First-principles data

Task: estimate the WC result for CdMg$_2$O$_4$Zn [P4/mmm].
Answer: calculated electronic band gap 0.15 eV

Task: estimate the LAK result for CdHg$_5$Te$_6$ [P31m] ([1$\bar{1}$00]–[0001] shear strain: +2.25%).
Answer: elastic strain energy 0.568 meV atom⁻¹ and τ$_{shear}$ 0.228 GPa

Q: What does PBEsol give for OSSr$_2$ [P4/mmm]?
A: The formation energy from the elements is -2.28 eV per atom.

Task: estimate the PBEsol result for cubic perovskite FeO$_3$Sr (FM).
Answer: atomic volume 11.0 A^3/atom

Task: estimate the HSE06@PBE result for Hg$_2$MgSe$_6$Zn$_3$ [P1] (ordered, space group P1, 50% unlike pairs).
Answer: calculated electronic band gap 1.46 eV

Task: estimate the r2SCAN result for rock-salt InN (under 3 GPa).
Answer: atomic volume 12.4 A^3/atom
In the lab, InN (P63mc) at ambient pressure shows a volume of 15.39 Å³/atom (diffraction).

Task: estimate the SevenNet-0 (machine-learned potential) result for Co$_3$Cu$_3$Fe$_2$ [P$\bar{4}$m2].
Answer: atomic volume 11.4 A^3/atom

Q: What does r2SCAN give for a 2D form of MoS$_4$W?
A: The calculated direct gap E$_g$,dir is 1.817 eV.

Task: estimate the PBE result for GaIn$_4$Sb$_5$ [Imm2].
Answer: atomic volume 35.1 A^3/atom

Q: What does LDA give for Ti2CrN3 [P-3m1]?
A: The net magnetization is 0.33 μ_B/atom.

Q: What does HSE06 give for Cd$_2$GeO$_6$Sn [R3] (in the Zn$_2$SnGeO$_6$ lattice)?
A: The calculated electronic band gap is 3.00 eV.

Q: What does PET-OMAD-S (machine-learned potential) give for A15 Nb$_3$Rh (+1.5% [110] uniaxial strain)?
A: The elastic strain energy is 2.016 meV atom⁻¹ and the uniaxial tensile stress (negative in compression) is 2.579 GPa.